First-principles data

formula, symmetry, system, expt., theory, remark, result
Nb₃VAu₂, P1, -, -, GGA-PBEsol, -, cell parameter a 2.747 angstrom; b lattice parameter 5.459 angstrom; unit-cell parameter c 6.937 angstrom; mass per unit volume 12.15 g cm⁻³; average nearest-neighbor distance ⟨dNN⟩ 2.713 angstrom
Ta4VB6, Cmmm, -, -, r²SCAN, -, cell parameter a 3.114 angstrom; b lattice parameter 22.50 angstrom; unit-cell parameter c 3.255 angstrom; mass per unit volume 12.23 g cm⁻³; average nearest-neighbor distance ⟨dNN⟩ 2.056 angstrom
C₄H₅NO₄S, P1̄, under biaxial strain of +2% in the (100) plane, "C4H5NO4S (P-1): a = 6.331, b = 7.472, c = 7.715 Å (150 K, X-ray diffraction, on the paper's own axes)", r2SCAN+D3(BJ), -, cell parameter a 6.071 angstrom; b lattice parameter 7.537 angstrom; unit-cell parameter c 7.772 angstrom; mass per unit volume 1.807 g cm⁻³; average nearest-neighbor distance ⟨dNN⟩ 1.205 angstrom; shortest center-to-vertex distance in the H coordination polyhedron 1.050 angstrom
MgCu5S5Se, P3m1, +0.75% biaxial strain in the (0001) plane, -, r²SCAN, -, cell parameter a 3.765 angstrom; unit-cell parameter c 18.21 angstrom; mass per unit volume 4.318 g cm⁻³; average nearest-neighbor distance ⟨dNN⟩ 2.269 angstrom; shortest center-to-vertex distance in the Mg coordination polyhedron 2.377 angstrom; longest Mg bond length in the first coordination shell 2.450 angstrom
Ta3ReS8, P-6m2, -, -, r2SCAN+D3(BJ), -, cell parameter a 3.305 angstrom; unit-cell parameter c 24.22 angstrom; mass per unit volume 7.144 g cm⁻³; average nearest-neighbor distance ⟨dNN⟩ 2.444 angstrom
Ir₃Co, I4/mmm, +2% strain applied along the [001] axis, -, GGA-PBEsol, -, cell parameter a 3.725 angstrom; unit-cell parameter c 7.668 angstrom; mass per unit volume 19.84 g cm⁻³; average nearest-neighbor distance ⟨dNN⟩ 2.634 angstrom; shortest center-to-vertex distance in the Co coordination polyhedron 2.634 angstrom; longest Co bond length in the first coordination shell 2.673 angstrom
WNi₃, Pm3̄n, -, -, r²SCAN, -, cell parameter a 4.549 angstrom; mass per unit volume 12.70 g cm⁻³; average nearest-neighbor distance ⟨dNN⟩ 2.342 angstrom
GaSF, P3m1, -, -, HSE06+D3, -, cell parameter a 3.643 angstrom; unit-cell parameter c 5.100 angstrom; mass per unit volume 3.422 g cm⁻³; average nearest-neighbor distance ⟨dNN⟩ 1.937 angstrom
FeSi₂, Fm3̄m, -, "a = 5.43 Å (γ, cubic CaF2 type, metastable phase); FeSi2 (β, orthorhombic, Cmce): density = 4.93 g/cm³ (X-ray)", r²SCAN, -, cell parameter a 5.344 angstrom; mass per unit volume 4.876 g cm⁻³; average nearest-neighbor distance ⟨dNN⟩ 2.314 angstrom; shortest center-to-vertex distance in the Fe coordination polyhedron 2.314 angstrom; longest Fe bond length in the first coordination shell 2.314 angstrom
Al₂GaP₂As, Immm, under 10 GPa pressure, -, r²SCAN, -, "cell parameter a 3.525 angstrom; b lattice parameter 4.989 angstrom; unit-cell parameter c 10.69 angstrom; mass per unit volume 4.602 g cm⁻³; average nearest-neighbor distance ⟨dNN⟩ 2.450 angstrom; ⟨dNN⟩ (Al site, 6-fold coordination) 2.500 angstrom"
BeZnHg₃Te₅, Pm, under biaxial strain of -2% in the (001) plane, -, HSE, -, cell parameter a 7.562 angstrom; b lattice parameter 4.360 angstrom; unit-cell parameter c 18.70 angstrom; mass per unit volume 7.146 g cm⁻³; average nearest-neighbor distance ⟨dNN⟩ 2.641 angstrom; shortest center-to-vertex distance in the Hg coordination polyhedron 2.779 angstrom
BaMo2O4, I41/amd, -, -, r²SCAN, -, cell parameter a 7.080 angstrom; unit-cell parameter c 8.062 angstrom; mass per unit volume 6.462 g cm⁻³; average nearest-neighbor distance ⟨dNN⟩ 2.188 angstrom
In₂GaAlN₄, Imm2, -, -, HSE, -, cell parameter a 3.406 angstrom; b lattice parameter 9.238 angstrom; unit-cell parameter c 6.734 angstrom; mass per unit volume 5.993 g cm⁻³; average nearest-neighbor distance ⟨dNN⟩ 1.966 angstrom; shortest center-to-vertex distance in the Al coordination polyhedron 1.924 angstrom
SrCa₂PbTe₄, P2/m, -, -, GGA-PBEsol, -, cell parameter a 7.859 angstrom; b lattice parameter 4.538 angstrom; unit-cell parameter c 7.890 angstrom; mass per unit volume 5.540 g cm⁻³; average nearest-neighbor distance ⟨dNN⟩ 3.184 angstrom; conventional-cell β 109.4 degrees
C₂N₄O₄Te₃, C2/c, under 3 GPa pressure, -, HSE06+D3, -, cell parameter a 13.82 angstrom; b lattice parameter 8.834 angstrom; unit-cell parameter c 8.308 angstrom; mass per unit volume 4.335 g cm⁻³; average nearest-neighbor distance ⟨dNN⟩ 1.508 angstrom; shortest center-to-vertex distance in the C coordination polyhedron 1.382 angstrom
CH₇N₇O₄, Pc, under biaxial strain of +0.75% in the (001) plane, "CH7N7O4 (Pc): a = 3.599 Å (single crystal, 293 K, single-crystal X-ray diffraction, on the paper's own axes)", HSE06+D3, -, cell parameter a 3.503 angstrom; b lattice parameter 7.332 angstrom; unit-cell parameter c 13.63 angstrom; mass per unit volume 1.722 g cm⁻³; average nearest-neighbor distance ⟨dNN⟩ 1.114 angstrom; shortest center-to-vertex distance in the N coordination polyhedron 1.006 angstrom
C₆H₁₆Al₂Cl₄N₂, P1̄, under 0.5 GPa pressure, -, r2SCAN+D3(BJ), -, cell parameter a 6.611 angstrom; b lattice parameter 7.167 angstrom; unit-cell parameter c 7.963 angstrom; mass per unit volume 1.608 g cm⁻³; average nearest-neighbor distance ⟨dNN⟩ 1.309 angstrom; shortest center-to-vertex distance in the Cl coordination polyhedron 2.113 angstrom
Ti₅Co₄Ag, P4/mmm, +1% strain applied along the [110] axis, -, GGA-PBEsol, -, cell parameter a 2.906 angstrom; unit-cell parameter c 15.93 angstrom; mass per unit volume 7.199 g cm⁻³; average nearest-neighbor distance ⟨dNN⟩ 2.554 angstrom; shortest center-to-vertex distance in the Ag coordination polyhedron 2.866 angstrom; longest Ag bond length in the first coordination shell 2.906 angstrom
Sr₂AgCuS₂F₂, P4̄m2, -, -, HSE, -, cell parameter a 4.029 angstrom; unit-cell parameter c 8.929 angstrom; mass per unit volume 5.142 g cm⁻³; average nearest-neighbor distance ⟨dNN⟩ 2.522 angstrom
Sn₂Ge₂SSe₃, Cmmm, -, -, r²SCAN, -, cell parameter a 8.157 angstrom; b lattice parameter 11.61 angstrom; unit-cell parameter c 4.077 angstrom; mass per unit volume 5.608 g cm⁻³; average nearest-neighbor distance ⟨dNN⟩ 2.864 angstrom
LaMnNP, P4/nmm, -, -, GGA-PBEsol, -, cell parameter a 3.766 angstrom; unit-cell parameter c 8.173 angstrom; mass per unit volume 6.842 g cm⁻³; average nearest-neighbor distance ⟨dNN⟩ 2.046 angstrom; shortest center-to-vertex distance in the La coordination polyhedron 2.481 angstrom; longest La bond length in the first coordination shell 2.673 angstrom
C3S8, P-1, at 4.5 GPa, "C3S8 (P-1): a = 4.42, b = 9.136, c = 11.762 Å (X-ray diffraction, on the paper's own axes)", r2SCAN+D3(BJ), -, cell parameter a 3.946 angstrom; b lattice parameter 8.835 angstrom; unit-cell parameter c 11.15 angstrom; mass per unit volume 2.590 g cm⁻³; average nearest-neighbor distance ⟨dNN⟩ 1.737 angstrom; shortest center-to-vertex distance in the C coordination polyhedron 1.362 angstrom
UMn₄Al₈, I4/mmm, -, "a = 8.826, c = 5.064 Å (diffraction), density = 5.6 g/cm³ (ThMn12 type, X-ray density)", GGA-PBEsol, doubtful, cell parameter a 8.664 angstrom; unit-cell parameter c 5.077 angstrom; mass per unit volume 5.870 g cm⁻³; average nearest-neighbor distance ⟨dNN⟩ 2.589 angstrom
cubic perovskite SrTiO₃, -, under biaxial strain of -2.4% in the (111) plane, "unstrained SrTiO3 (Pm-3m): a = 3.905 Å; unstrained SrTiO3 (perovskite, Pm-3m): density = 5.12 g/cm³ (from unit-cell volume)", GGA-PBEsol, -, cell parameter a 3.851 angstrom; mass per unit volume 5.340 g cm⁻³; average nearest-neighbor distance ⟨dNN⟩ 2.078 angstrom; shortest center-to-vertex distance in the Ti coordination polyhedron 1.926 angstrom; longest Ti bond length in the first coordination shell 1.926 angstrom; strain perpendicular to the (111) plane 1.663 %